First-principles data

Compound  Space group  Case  Functional  Remark  Result  observed
BaSrZrRuO6  Cm  -  PBE  -  cell volume per atom 14 A^3/atom  -
WMoO6  Pc  -  RPBE  -  calculated max. energy gap near E<sub>F</sub> 1.483 eV; calculated HOMO-LUMO energy gap ΔE<sub>HL</sub> 1.483 eV  -
CoNi<sub>3</sub>Si<sub>8</sub>  Pmmm, no. 47  -  LDA  -  N(E) within ~0.4 eV of E<sub>F</sub> 0.196 states/eV per atom  -
MgZnO<sub>2</sub>  P3m1, no. 156  (11-20) surface plane, 4.9 Å slab  PBEsol  -  surface energy 1.3 J m-2  -
In4TeSeS2  No. 160  -  PBE+D3(BJ)  -  calculated max. energy gap near E<sub>F</sub> 0.246 eV; calculated HOMO-LUMO energy gap ΔE<sub>HL</sub> 0.246 eV  -
perovskite potassium trifluoromagnesate  -  neutral K vacancy, 40 atoms/cell  LAK  -  total spin magnetic moment of the cell 1 μ_B; maximum spin magnetic moment on a single atom 0.042 μ_B  -
BaSrBi  Imm2, no. 44  -  PBE  -  B<sub>0</sub> 23 GPa  -
MnP-type platinum monogermanide  -  (001) surface plane, 9.3 Å slab  PBE  -  N(E) within ~0.2 eV of E<sub>F</sub> 0.462 states/eV per atom  -
Ga<sub>2</sub>SeS  P-3m1, no. 164  -  HSE06@PBE  -  calculated smallest valence-to-conduction band gap at the same k-point 2.012 eV  -
rock-salt calcium monotelluride  -  (001) surface plane, 12.6 Å slab  WC  -  calculated bandgap 1.8 eV  bulk CaTe (Fm-3m): optical gap = 4.1 eV
SnGe2SeTe2  Cm  P substituting for Te (site 1 of 2), 1 in 8  TPSS  -  calculated HOMO-LUMO energy gap ΔE<sub>HL</sub> 0.000 eV  -
Fe<sub>2</sub>Pt<sub>3</sub>Ni<sub>3</sub>  Pmm2, no. 25  Pd-on-Pt substitution (site 2 of 2), 8.33% Pd doping  PBEsol  -  N(E) within ~0.4 eV of E<sub>F</sub> 0.912 states/eV per atom; spin polarization near E<sub>F</sub> -48.96 %; total spin magnetic moment of the cell 37.63 μ_B; maximum spin magnetic moment on a single atom 3.048 μ_B  -
GaAl2P3  Imm2  (010) surface, 17.4 Å film  PBEsol  -  avg. NN distance r<sub>NN</sub> 2.350 Å; slab thickness between the outermost nuclei 15.86 Å; minimum nearest-neighbour distance 2.320 Å  -
Ge<sub>3</sub>Si<sub>3</sub>N<sub>8</sub>  Pm, no. 6  neutral Ge vacancy (site 3 of 3), 28-site supercell, all Δμ = 0 relative to the elemental phases  RPBE  doubtful: it includes the strain energy of another functional's geometry  energy of formation 8.5 eV  -
SnSiC<sub>2</sub>  I-42d, no. 122  (110) surface plane, 10.1 Å slab  HSE06@PBE  -  electron affinity (EA) 4.4 eV  -
Rb<sub>2</sub>KScH<sub>6</sub>  Fm-3m, no. 225  -  PBE  -  B<sub>0</sub> 19 GPa  -